Simulation summary

| Formula | Symmetry | System | Method | V/N [A^3/atom] | observed |
|---|---|---|---|---|---|
| cristobalite-type BAsO4 | I-4 | at 2.5 GPa | LDA | 10.7 | BAsO4 (I-4) at ambient pressure: volume = 11.26 Å³/atom (diffraction) |
| D019 ZrNi3 | P63/mmc | - | EAM (force field) | 12.8 | volume = 13.27 Å³/atom (diffraction) |